Computed values

We ran PBEsol on tetragonal TiTaNbC3 (I4mm, tetragonal) and found that its average DOS within approximately ±0.2 eV of the Fermi level is 0.325 states/eV per atom, its Hill shear modulus is 220.1 GPa, its Hill-averaged Young's modulus is 534.3 GPa, its second-order elastic constant C11 is 599.3 GPa, its second-order elastic constant C12 is 218.7 GPa and its second-order elastic constant C13 is 120.2 GPa.
When tetragonal RhNiAl2 (P4/mmm, tetragonal) is calculated with LDA, the average DOS within approximately ±0.2 eV of the Fermi level is 0.402 states/eV per atom and the Fermi velocity averaged over the Fermi surface is 4.927 10⁵ m/s.
When hexagonal IrCu (P-6m2, hexagonal) is calculated with PBEsol+SOC, the average DOS within approximately ±0.2 eV of the Fermi level is 1.149 states/eV per atom and the Fermi velocity averaged over the Fermi surface is 2.699 10⁵ m/s.
When CaCu5-type LaCu5 is calculated with AM05, the average DOS within approximately ±0.2 eV of the Fermi level is 0.661 states/eV per atom.
We ran PBEsol on hexagonal close-packed Y (+1.5% biaxial strain in (11-20), no Poisson relaxation) and found that its average DOS within approximately ±0.2 eV of the Fermi level is 2.001 states/eV per atom, its Fermi velocity averaged over the Fermi surface is 2.527 10⁵ m/s, its unscreened plasma energy averaged over polarisation directions is 3.956 eV, its (ρλ)_avg over directions is 10.35 10⁻¹⁶ Ω m², its strain energy per atom is 4.458 meV/atom and its ⟨σ_∥⟩ (tension positive) is 1.499 GPa.
We ran r²SCAN+SOC on LaCu2 (P6/mmm) and found that its average DOS within approximately ±0.2 eV of the Fermi level is 0.589 states/eV per atom and its Fermi velocity averaged over the Fermi surface is 5.643 10⁵ m/s.
We ran WC on orthorhombic Ba2PdO3 (Immm, orthorhombic) and found that its average DOS within approximately ±0.2 eV of the Fermi level is 0.158 states/eV per atom.
When WC-type NbN (-2% [11-20] uniaxial strain) is calculated with LDA, the average DOS within approximately ±0.2 eV of the Fermi level is 0.116 states/eV per atom, the unscreened plasma energy averaged over polarisation directions is 1.890 eV, the (ρλ)_avg over directions is 51.70 10⁻¹⁶ Ω m², the strain energy per atom is 7.522 meV/atom and the uniaxial stress (tension positive) is -11.35 GPa. In the lab, NbN (Fm-3m) shows a plasma energy of 9.15 eV (film, Drude-Lorentz fit to a published dielectric function).
When trigonal Zr2HfC3 (P-3m1, trigonal) (cell parameters taken from Zr2TiC3) is calculated with PBEsol, the average DOS within approximately ±0.2 eV of the Fermi level is 0.142 states/eV per atom, the unscreened plasma energy averaged over polarisation directions is 3.358 eV, the unscreened plasma frequency along c is 3.430 eV, the (ρλ)_avg over directions is 29.35 10⁻¹⁶ Ω m², the bulk resistivity × MFP, basal plane is 30.24 10⁻¹⁶ Ω m² and the ρλ product along [001] is 27.72 10⁻¹⁶ Ω m².
We ran PBEsol on hexagonal ordered Ta0.5Nb0.5Co3 (P-6m2, hexagonal) and found that its average DOS within approximately ±0.2 eV of the Fermi level is 0.919 states/eV per atom.
When W2NiB2 (Immm) is calculated with LDA, the average DOS within approximately ±0.2 eV of the Fermi level is 0.308 states/eV per atom.
We ran optB88-vdW on Ti (P6/mmm) (-1.5% biaxial strain in the (0001) plane) and found that its average DOS within approximately ±0.2 eV of the Fermi level is 1.009 states/eV per atom, its Fermi velocity averaged over the Fermi surface is 2.418 10⁵ m/s, its unscreened plasma energy averaged over polarisation directions is 3.563 eV, its basal-plane Drude plasma energy ħω_p is 3.564 eV, its unscreened plasma frequency along c is 3.561 eV and its (ρλ)_avg over directions is 12.24 10⁻¹⁶ Ω m². Measurements on unstrained Ti (P63/mmc) find a plasma energy of 2.52 eV (Drude fit by eye to infrared optical constants).
When AlB2-type MgB2 (-1.5% strain along [11-20], no Poisson relaxation) is calculated with r2SCAN, the average DOS within approximately ±0.2 eV of the Fermi level is 0.213 states/eV per atom, the Fermi velocity averaged over the Fermi surface is 8.870 10⁵ m/s, the unscreened plasma energy averaged over polarisation directions is 7.141 eV, the (ρλ)_avg over directions is 9.189 10⁻¹⁶ Ω m², the strain energy per atom is 2.961 meV/atom and the uniaxial stress (tension positive) is -6.875 GPa. Experiment gives unstrained MgB2 (P6/mmm) a plasma energy of 6.3 eV (in the basal plane, 295 K, ellipsometry and reflectivity).
When Nb2Si2C3 (I4/mmm) is calculated with PBEsol, the average DOS within approximately ±0.2 eV of the Fermi level is 0.493 states/eV per atom, the Hill shear modulus is 104.7 GPa, the Hill-averaged Young's modulus is 270.6 GPa, the second-order elastic constant C11 is 379.6 GPa, the second-order elastic constant C12 is 173.6 GPa and the second-order elastic constant C13 is 105.3 GPa.
When rhombohedral Li3Al2 (R-3m, rhombohedral) is calculated with RPBE, the average DOS within approximately ±0.2 eV of the Fermi level is 0.201 states/eV per atom.
We ran LDA on cubic AgMgPdSn (F-43m, cubic) (cell parameters taken from LiMgPdSn) and found that its average DOS within approximately ±0.2 eV of the Fermi level is 0.237 states/eV per atom and its Fermi velocity averaged over the Fermi surface is 11.49 10⁵ m/s.
We ran PBE on hexagonal WC (P-6m2) (+2.25% biaxial strain in the (10-10) plane) and found that its average DOS within approximately ±0.2 eV of the Fermi level is 0.133 states/eV per atom, its unscreened plasma energy averaged over polarisation directions is 2.949 eV, its (ρλ)_avg over directions is 31.70 10⁻¹⁶ Ω m², its strain energy per atom is 27.64 meV/atom and its ⟨σ_∥⟩ (tension positive) is 18.14 GPa.
When cubic TaC (at 7.5 GPa) is calculated with LDA, the average DOS within approximately ±0.2 eV of the Fermi level is 0.303 states/eV per atom, the Fermi velocity averaged over the Fermi surface is 9.782 10⁵ m/s, the Hill shear modulus is 248.3 GPa, the Hill-averaged Young's modulus is 614.6 GPa, the second-order elastic constant C11 is 876.6 GPa and the second-order elastic constant C12 is 147.7 GPa. Experimentally, TaC (B1, Fm-3m) at ambient pressure has a C11 of 550 GPa (single crystal, neutron data) and a C12 of 150 GPa (single crystal, neutron data). Experimentally, TaC (Fm-3m) at ambient pressure has a shear modulus of 216 GPa (room-temperature experiment of Brown et al. 1966) and a Young's modulus of 560 GPa.
We ran PBEsol on trigonal IrRhAl2 (P3m1, trigonal) and found that its average DOS within approximately ±0.2 eV of the Fermi level is 0.696 states/eV per atom, its Fermi velocity averaged over the Fermi surface is 4.487 10⁵ m/s, its Hill shear modulus is 64.44 GPa, its Hill-averaged Young's modulus is 172.4 GPa, its second-order elastic constant C11 is 303.7 GPa and its second-order elastic constant C12 is 112.0 GPa.
When HfWC (P3m1) is calculated with WC, the average DOS within approximately ±0.2 eV of the Fermi level is 0.360 states/eV per atom and the Fermi velocity averaged over the Fermi surface is 2.253 10⁵ m/s.
We ran PBE on Pt3Ir (P-6m2) and found that its average DOS within approximately ±0.2 eV of the Fermi level is 1.742 states/eV per atom and its Fermi velocity averaged over the Fermi surface is 3.127 10⁵ m/s.
When D022 TiAl3 is calculated with rev-vdW-DF2, the average DOS within approximately ±0.2 eV of the Fermi level is 0.446 states/eV per atom and the Fermi velocity averaged over the Fermi surface is 4.546 10⁵ m/s.
We ran rev-vdW-DF2 on hcp Lu and found that its average DOS within approximately ±0.2 eV of the Fermi level is 1.658 states/eV per atom and its Fermi velocity averaged over the Fermi surface is 2.999 10⁵ m/s.
When B19 MoPt is calculated with PBEsol, the average DOS within approximately ±0.2 eV of the Fermi level is 0.734 states/eV per atom, the Fermi velocity averaged over the Fermi surface is 3.749 10⁵ m/s, the Hill shear modulus is 157.1 GPa, the Hill-averaged Young's modulus is 402.5 GPa, the Poisson's ratio ν_H in the Hill approximation is 0.281 and the speed of sound (longitudinal, polycrystalline) is 5.636 km/s.
We ran r2SCAN on hexagonal MoNb2N3 (P-6m2, hexagonal) and found that its average DOS within approximately ±0.2 eV of the Fermi level is 0.372 states/eV per atom, its unscreened plasma energy averaged over polarisation directions is 4.027 eV, its basal-plane Drude plasma energy ħω_p is 4.349 eV, its unscreened plasma frequency along c is 3.290 eV, its (ρλ)_avg over directions is 12.36 10⁻¹⁶ Ω m² and its bulk resistivity × MFP, basal plane is 10.96 10⁻¹⁶ Ω m².
When cubic ZrNi2Ga (Fm-3m, cubic) (cell parameters taken from TiNi2Ga) is calculated with r2SCAN, the average DOS within approximately ±0.2 eV of the Fermi level is 0.712 states/eV per atom, the Fermi velocity averaged over the Fermi surface is 3.510 10⁵ m/s and the maximum local spin moment is 0.000 Bohr magnetons.
When hcp Ag (P63/mmc) (at 3 GPa) is calculated with SCC-DFTB (tight binding), the average DOS within approximately ±0.2 eV of the Fermi level is 0.337 states/eV per atom and the Fermi velocity averaged over the Fermi surface is 11.54 10⁵ m/s.
When hexagonal BaAu2 (P6/mmm, hexagonal) (under biaxial strain of -1% in the (10-10) plane) is calculated with PBEsol, the average DOS within approximately ±0.2 eV of the Fermi level is 0.337 states/eV per atom, the Fermi velocity averaged over the Fermi surface is 6.113 10⁵ m/s, the unscreened plasma energy averaged over polarisation directions is 4.255 eV, the (ρλ)_avg over directions is 22.15 10⁻¹⁶ Ω m², the strain energy per atom is 0.842 meV/atom and the ⟨σ_∥⟩ (tension positive) is -0.541 GPa.
We ran r2SCAN on tetragonal TiAgIr2 (P4/mmm, tetragonal) and found that its average DOS within approximately ±0.2 eV of the Fermi level is 0.778 states/eV per atom, its Fermi velocity averaged over the Fermi surface is 3.129 10⁵ m/s, its Hill shear modulus is 112.7 GPa, its Hill-averaged Young's modulus is 293.0 GPa, its second-order elastic constant C11 is 357.4 GPa and its second-order elastic constant C12 is 175.7 GPa.
When A15 Nb3Ga is calculated with PBE, the average DOS within approximately ±0.2 eV of the Fermi level is 1.505 states/eV per atom.
We ran PBEsol on LiCu2Ge (Fm-3m) and found that its average DOS within approximately ±0.2 eV of the Fermi level is 0.230 states/eV per atom, its Fermi velocity averaged over the Fermi surface is 10.84 10⁵ m/s, its Hill shear modulus is 45.93 GPa, its Hill-averaged Young's modulus is 120.1 GPa, its second-order elastic constant C11 is 125.5 GPa and its second-order elastic constant C12 is 93.49 GPa.
When C15 LaRh2 (Fd-3m, cubic) is calculated with r2SCAN, the average DOS within approximately ±0.2 eV of the Fermi level is 0.459 states/eV per atom, the unscreened plasma energy averaged over polarisation directions is 3.705 eV and the (ρλ)_avg over directions is 17.51 10⁻¹⁶ Ω m².